Task: estimate the GGA-PBEsol result for Pt4Bi7Sb in R3 ((0001) in-plane biaxial strain of -1.6%).
Answer: strain component in the direction normal to (0001) 1.872 %

Q: What does GGA-PBE give for Mn2PdZn in P4/mmm ((001) in-plane biaxial strain of +0.5%)?
A: The total magnetic moment per atom is 0.00 μB/atom.

Task: estimate the rev-vdW-DF2 result for ordered WS1.75Se0.25 in P3m1 (-3% uniaxial strain parallel to [11-20]).
Answer: average strain perpendicular to the loading direction 0.537 %

Task: estimate the GGA-PBE result for anti-NiAs-type niobium nitride.
Answer: density of states N(E) averaged over approximately EF ± 0.2 eV 0.206 states/eV per atom and mean Fermi velocity ⟨vF⟩ 4.459 10⁵ m/s

Q: What does GGA-PBE give for MgLi2SiS4 in Pmn21?
A: The G_VRH is 18.18 GPa, the Young's modulus E in the Hill approximation is 47.55 GPa, the polycrystalline Poisson's ratio ν (Hill average) is 0.308, the vL (polycrystal) is 5.769 km/s and the polycrystalline shear wave velocity is 3.038 km/s.

Q: What does r²SCAN give for TiSi2C3 in I-4m2 (remark: without LO-TO splitting)?
A: The highest-frequency Γ mode without LO–TO splitting is 839 cm-1.

Task: estimate the PET-MAD-S 1.6 (machine-learned potential) result for BAl2N3 in I-4m2.
Answer: mean atomic volume 8.8 Å^3/atom

Task: estimate the HSE03 result for MgSnN2 in P3m1.
Answer: calculated direct band gap 0.529 eV
When MgSnN2 (alloy, Fm-3m) is measured, the band gap is 2.3 eV.

Q: What does MACE-MPA-0 (machine-learned potential) give for LuScZr2O7 in Imma?
A: The bulk modulus is 164 GPa.

Q: What does GGA-PBE give for CdHgPCl in Pmm2 ((010) in-plane biaxial strain of +1.2%)?
A: The mean atomic volume is 30.1 Å^3/atom.

Task: estimate the GGA-PBEsol result for stephanite (Ag5SbS4) ((010) in-plane biaxial strain of -1%).
Answer: mean atomic volume 19.8 Å^3/atom
In the lab, unstrained Ag5SbS4 (Cmc21) shows a volume of 20.80 Å³/atom (diffraction).

Task: estimate the GGA-PBE result for CdSnPBi in R3m.
Answer: mean atomic volume 32.3 Å^3/atom